crystal, space group, case, experiment, functional, calculated band gap [eV]
AuRh7, Fm-3m, "+2.4% uniaxial strain along [110], other dimensions held", -, r²SCAN, 0.00
Hg3Zn2S5, R3m, -, -, HSE06, 0.96
H2Ca2O3, P-3m1, -, -, HLE17, 5.50
ZrTiAs2Se2, Imm2, -, -, PBEsol+DMFT, 0.00
Ni3Al, Cmmm, -, "Ni3Al (phase not stated): band gap 0 eV (metallic, no gap)", rSCAN, 0.00
Ta2PdS6, C2/m, -, "Ta2PdS6 (C2/m): band gap 0.82 eV (nanostructure, 3 layers)", rev-vdW-DF2, 0.00
NbMoAl6, P4/mmm, -3% uniaxial strain along [001], -, mBEEF, 0.00
HfTi3Ge4, Pmmm, -, -, LAK, 0.00